First-principles data

Compound	Space group	measured	Theory	Remark	Result
ordered Na₀.₅Li₀.₅Ta₀.₅Nb₀.₅O₃	R3	-	SevenNet-0 (machine-learned potential)	-	single-crystal elastic constant C44 18.88 GPa; highest zone-center phonon frequency of the computed cell 766.3 cm⁻¹; ΔE_mix vs. R3 NaLiNb₂O₆ and R3 NaLiTa₂O₆ 2.481 meV per atom; ν_H 0.303; polycrystalline longitudinal elastic wave velocity v_l 4.578 km/s; transverse elastic wave velocity in the polycrystal 2.435 km/s
FeCrTe₂	P3̄m1	-	SevenNet-l3i5 (machine-learned potential)	-	single-crystal elastic constant C44 31.50 GPa
Al₂InP₃	P3m1	-	PET-OMat-S+D3(BJ) (machine-learned potential)	-	single-crystal elastic constant C44 34.68 GPa
In₂AlScO₆	R3	-	MACE-MPA-0 (machine-learned potential)	-	single-crystal elastic constant C44 75.04 GPa; highest zone-center phonon frequency of the computed cell 616.5 cm⁻¹; ΔE_mix vs. R3 ScIn₃O₆ and R3 ScAl₃O₆ 30.91 meV per atom; ν_H 0.302; polycrystalline longitudinal elastic wave velocity v_l 6.944 km/s; transverse elastic wave velocity in the polycrystal 3.697 km/s
Sr3Si6N2O12	P-3	-	MACE-MPA-0+D3(BJ) (machine-learned potential)	-	single-crystal elastic constant C44 36.83 GPa; highest zone-center phonon frequency of the computed cell 1034 cm⁻¹; ν_H 0.269; polycrystalline longitudinal elastic wave velocity v_l 5.889 km/s; transverse elastic wave velocity in the polycrystal 3.312 km/s; Debye temperature (elastic) 468.4 K
CdPbTe₂	R3̄m	-	PBEsol	-	single-crystal elastic constant C44 23.76 GPa; ν_H 0.333; polycrystalline longitudinal elastic wave velocity v_l 3.074 km/s; transverse elastic wave velocity in the polycrystal 1.538 km/s; Debye temperature (elastic) 165.6 K
Cd5SSe2Te2	R3m	-	Stillinger-Weber (force field)	-	single-crystal elastic constant C44 24.80 GPa; ν_H 0.273; polycrystalline longitudinal elastic wave velocity v_l 3.835 km/s; transverse elastic wave velocity in the polycrystal 2.142 km/s; Debye temperature (elastic) 229.8 K
ordered InTe₀.₅Se₀.₅	R3m	-	PET-OMat-S+D3(BJ) (machine-learned potential)	-	single-crystal elastic constant C44 9.00 GPa; ν_H 0.291
MnZrO3	R3c	-	PET-OMat-S (machine-learned potential)	not the ground state	single-crystal elastic constant C44 67.41 GPa; ν_H 0.321; polycrystalline longitudinal elastic wave velocity v_l 6.920 km/s; transverse elastic wave velocity in the polycrystal 3.555 km/s; Debye temperature (elastic) 510.2 K
wurtzite gallium mononitride	P6₃mc	C44 105 GPa (single crystal, 300 K), Poisson's ratio 0.23 (biaxial strain, survey of literature data, x-ray lattice strain), longitudinal speed of sound 7.8 km/s (from the single-crystal elastic constants), transverse speed of sound 4.444 km/s (single crystal, average of measured single-crystal elastic constants), Debye temperature 600 K (298 K)	r2SCAN+D3(BJ)	-	single-crystal elastic constant C44 98.19 GPa; ν_H 0.260; polycrystalline longitudinal elastic wave velocity v_l 7.576 km/s; transverse elastic wave velocity in the polycrystal 4.313 km/s; Debye temperature (elastic) 636.5 K
HfZrFe4	P-6m2	-	PET-OMat-S (machine-learned potential)	-	single-crystal elastic constant C44 55.33 GPa
V2NbB2C	P-3m1	-	MACE-MPA-0 (machine-learned potential)	-	single-crystal elastic constant C44 204.2 GPa; highest zone-center phonon frequency of the computed cell 643.4 cm⁻¹; ΔE_mix vs. P3̄m1 V₂NbC₃ and P3̄m1 V₂NbB₃ 2.837 meV per atom
NiFe₄	I4/mmm	-	PET-OMat-S (machine-learned potential)	-	single-crystal elastic constant C44 96.69 GPa
ScAl2InO6	R3	-	PBEsol	-	single-crystal elastic constant C44 92.91 GPa; highest zone-center phonon frequency of the computed cell 678.3 cm⁻¹; ΔE_mix vs. R3 ScAl₃O₆ and R3 ScIn₃O₆ 46.40 meV per atom; ν_H 0.294; polycrystalline longitudinal elastic wave velocity v_l 8.206 km/s; transverse elastic wave velocity in the polycrystal 4.433 km/s
ordered In₀.₅Al₀.₅GaO₃	R3	-	MACE-MPA-0 (machine-learned potential)	-	single-crystal elastic constant C44 72.32 GPa; highest zone-center phonon frequency of the computed cell 644.2 cm⁻¹; ΔE_mix vs. R3 InGa₃O₆ and R3 InAl₃O₆ -0.272 meV per atom; ν_H 0.307; polycrystalline longitudinal elastic wave velocity v_l 7.013 km/s; transverse elastic wave velocity in the polycrystal 3.704 km/s
ordered In₀.₄Ga₀.₄Al₀.₂As	R3m	-	SevenNet-0 (machine-learned potential)	-	single-crystal elastic constant C44 18.23 GPa
BiSbSeTe₂	R3m	-	PBE+D3(BJ)	-	single-crystal elastic constant C44 31.72 GPa
HfAl₂CdO₆	P3̄m1	-	MACE-MPA-0 (machine-learned potential)	-	single-crystal elastic constant C44 78.17 GPa
ordered Ba₀.₅Sr₀.₅HfO₃	I4̄2m	-	PBE	-	single-crystal elastic constant C44 95.28 GPa; ν_H 0.231; polycrystalline longitudinal elastic wave velocity v_l 6.028 km/s; transverse elastic wave velocity in the polycrystal 3.566 km/s; Debye temperature (elastic) 483.9 K
ordered InP₀.₄As₀.₆	R3m	-	PET-MAD-S 1.6+D3(BJ) (machine-learned potential)	-	single-crystal elastic constant C44 22.55 GPa; ν_H 0.315; empirically predicted hardness H_V 3.911 GPa; polycrystalline longitudinal elastic wave velocity v_l 4.250 km/s; transverse elastic wave velocity in the polycrystal 2.208 km/s; Debye temperature (elastic) 245.5 K
In₃P₂As	P3̄m1	-	MACE-MPA-0 (machine-learned potential)	-	single-crystal elastic constant C44 37.83 GPa; ν_H 0.310
ordered Mg₀.₅Zn₀.₅Si₀.₅Ge₀.₅O₃	R3	-	MACE-MPA-0 (machine-learned potential)	-	single-crystal elastic constant C44 54.52 GPa; highest zone-center phonon frequency of the computed cell 706.9 cm⁻¹; ΔE_mix vs. R3 MgZnGe₂O₆ and R3 MgZnSi₂O₆ 3.164 meV per atom; ν_H 0.291; polycrystalline longitudinal elastic wave velocity v_l 7.599 km/s; transverse elastic wave velocity in the polycrystal 4.128 km/s
Zr₂NiCoO₆	R3	-	rigid-ion Morse (force field)	-	single-crystal elastic constant C44 47.28 GPa; highest zone-center phonon frequency of the computed cell 781.9 cm⁻¹; ν_H 0.327; polycrystalline longitudinal elastic wave velocity v_l 6.468 km/s; transverse elastic wave velocity in the polycrystal 3.281 km/s; Debye temperature (elastic) 480.0 K
BiSbI6	P312	-	PET-MAD-S 1.6+D3(BJ) (machine-learned potential)	-	single-crystal elastic constant C44 4.00 GPa
MoTiNa₂O₆	R3	-	PET-MAD-S 1.6+D3(BJ) (machine-learned potential)	-	single-crystal elastic constant C44 20.45 GPa; highest zone-center phonon frequency of the computed cell 895.8 cm⁻¹
Al₂Pt₄P₃I₃	P3m1	-	PET-OMAD-S (machine-learned potential)	-	single-crystal elastic constant C44 24.39 GPa; highest zone-center phonon frequency of the computed cell 415.1 cm⁻¹
SnPb₂Se₂Te	I4/mmm	-	MACE-MPA-0 (machine-learned potential)	-	single-crystal elastic constant C44 10.16 GPa; ν_H 0.296; polycrystalline longitudinal elastic wave velocity v_l 3.002 km/s; transverse elastic wave velocity in the polycrystal 1.617 km/s; Debye temperature (elastic) 171.0 K
SnC3Si12	P3m1	-	MACE-MPA-0 (machine-learned potential)	-	single-crystal elastic constant C44 29.95 GPa; highest zone-center phonon frequency of the computed cell 581.3 cm⁻¹; ΔE_mix vs. P3m1 SnSi₃ and P3m1 CSi₃ 56.37 meV per atom
ordered In₀.₅Ga₀.₂₅Al₀.₂₅Sb	P3m1	-	PBEsol	doubtful	single-crystal elastic constant C44 18.65 GPa; ν_H 0.320; empirically predicted hardness H_V 2.909 GPa; polycrystalline longitudinal elastic wave velocity v_l 3.695 km/s; transverse elastic wave velocity in the polycrystal 1.902 km/s; Debye temperature (elastic) 200.4 K
ordered Sn₀.₂Si₀.₈C	R3m	-	MACE-MPA-0 (machine-learned potential)	-	single-crystal elastic constant C44 100.6 GPa
ZnPbSeTe	R3m	-	PET-MAD-S 1.6+D3(BJ) (machine-learned potential)	-	single-crystal elastic constant C44 6.07 GPa; ν_H 0.282
GaInZnTe₄	I4̄	-	SevenNet-l3i5 (machine-learned potential)	-	single-crystal elastic constant C44 18.59 GPa; highest zone-center phonon frequency of the computed cell 194.9 cm⁻¹; ΔE_mix vs. I4̄ ZnIn₂Te₄ and I4̄ ZnGa₂Te₄ -0.174 meV per atom; ν_H 0.269; polycrystalline longitudinal elastic wave velocity v_l 2.977 km/s; transverse elastic wave velocity in the polycrystal 1.674 km/s